Computed values

compound, symmetry, case, lab value, theory, remark, result
ScGeSe, No. 129, "(100) face, 11.0 Å thick layer", -, rev-vdW-DF2, doubtful, density of states within about 0.2 eV of the Fermi level 0.325 states/eV per atom
ZrPt₆Zn₅, No. 65, "(010) face, 18.0 Å thick layer", -, HISS, -, density of states within about 0.2 eV of the Fermi level 0.286 states/eV per atom
PdAg2, Pnma, "(001) surface, 9.1 Å film", -, HISS, -, density of states within about 0.2 eV of the Fermi level 0.209 states/eV per atom
EuCdPb, No. 186, -, -, DFT (PBEsol), doubtful, density of states within about 0.2 eV of the Fermi level 1.356 states/eV per atom
Zr₂ZnC, -, "thin film exposing the (001) face, thickness t ≈ 9 Å (ordered-cell indices), Cd substitution at the outermost Zn sites", -, SG4, -, density of states within about 0.2 eV of the Fermi level 0.554 states/eV per atom
Nb₂CrRu, No. 123, "(110) face, 6.6 Å thick layer", -, DFT (r2SCAN), -, density of states within about 0.2 eV of the Fermi level 0.697 states/eV per atom; spin polarisation near the Fermi level -20.58 %; largest spin moment on one atom 2.992 μB
ThZn₄, No. 139, "(100) face, 6.3 Å thick layer", -, optPBE-vdW, -, density of states within about 0.2 eV of the Fermi level 0.949 states/eV per atom
FeIr4Rh3, C2/m, "(010) surface, 5.4 Å film", -, optB88-vdW, -, density of states within about 0.2 eV of the Fermi level 1.656 states/eV per atom; spin polarisation near the Fermi level -1.01 %; largest spin moment on one atom 3.020 μB
TaNb₂Mn₃, No. 123, "(110) face, 8.6 Å thick layer", -, DFT (PBEsol), -, density of states within about 0.2 eV of the Fermi level 0.837 states/eV per atom; spin polarisation near the Fermi level -25.92 %; largest spin moment on one atom 1.395 μB
Ag₂CuSnSe₄, No. 121, "(100) face, 8.5 Å thick layer", -, DFT (r2SCAN), -, density of states within about 0.2 eV of the Fermi level 0.456 states/eV per atom
Y6RuSb2, P-62m, -, -, r2SCAN+SOC, -, density of states within about 0.2 eV of the Fermi level 0.988 states/eV per atom
Ni₄ZnO₅, No. 71, "(001) face, 14.6 Å thick layer", -, DFT (PBEsol), "not the ground state; doubtful: the cells may be in different spin or electronic states, so their differences needn't come from the stated change", density of states within about 0.2 eV of the Fermi level 0.538 states/eV per atom; spin polarisation near the Fermi level -46.21 %; largest spin moment on one atom 1.486 μB
ordered Mg₁.₅Zn₀.₅Au, No. 123, "(110) face, 11.7 Å thick layer", -, DFT (r2SCAN), -, density of states within about 0.2 eV of the Fermi level 0.309 states/eV per atom
ScAg₂Zn, No. 99, "(110) face, 4.7 Å thick layer", -, N12, -, density of states within about 0.2 eV of the Fermi level 0.902 states/eV per atom
Y₂HfN₃, No. 139, -, -, MS1, -, density of states within about 0.2 eV of the Fermi level 0.177 states/eV per atom
Sc₃NiGa₃Ge₂, No. 189, "(101̄0) face, 11.4 Å thick layer", -, HSEsol, -, density of states within about 0.2 eV of the Fermi level 0.192 states/eV per atom
Hf₂Ni₂Zn₃, No. 12, -, -, TASK, -, density of states within about 0.2 eV of the Fermi level 0.450 states/eV per atom
Hf₂Zr₂NbN₅, No. 44, "(010) face, 4.5 Å thick layer", -, DFT (PBEsol), -, density of states within about 0.2 eV of the Fermi level 0.504 states/eV per atom
MgPd₃P, -, "thin film exposing the (010) face, thickness t ≈ 8 Å (ordered-cell indices), Zn substitution at the outermost Mg sites", -, HISS+SOC, -, density of states within about 0.2 eV of the Fermi level 0.333 states/eV per atom
Fe₂PdNi₆, No. 12, "(001) face, 7.1 Å thick layer", -, DFT-LDA, -, density of states within about 0.2 eV of the Fermi level 1.383 states/eV per atom; spin polarisation near the Fermi level -72.54 %; largest spin moment on one atom 2.830 μB
MgMnSi, No. 129, "(100) face, 9.5 Å thick layer", -, DFT-LDA, -, density of states within about 0.2 eV of the Fermi level 0.768 states/eV per atom; spin polarisation near the Fermi level -10.17 %; largest spin moment on one atom 2.262 μB
Ti₂Zn₅Si, No. 55, "(100) face, 13.7 Å thick layer", -, HLE17, -, density of states within about 0.2 eV of the Fermi level 0.608 states/eV per atom
ilmenite-type cobalt(II) titanate, -, "(0001) face, 18.4 Å thick layer", -, DFT (PBEsol), -, density of states within about 0.2 eV of the Fermi level 0.687 states/eV per atom; spin polarisation near the Fermi level -100 %; largest spin moment on one atom 2.537 μB
Co (cobalt), No. 225, -, "magnetic anisotropy constant = -0.07 MJ/m³ (fcc, 298 K); Co (cubic close-packed (fcc), nanocrystalline, Fm-3m): ordered moment = 1.8 μB (film, 21.6 nm, for Co, 300 K, SQUID magnetometry)", DFT (PBEsol), -, density of states within about 0.2 eV of the Fermi level 1.148 states/eV per atom; mean Fermi velocity 3.727 10⁵ m/s; spin polarisation near the Fermi level -73.56 %; largest spin moment on one atom 1.586 μB; magnetocrystalline anisotropy (positive for an easy axis) 0.000 meV/atom; magnetocrystalline anisotropy per volume (positive for an easy axis) 0.000 MJ/m³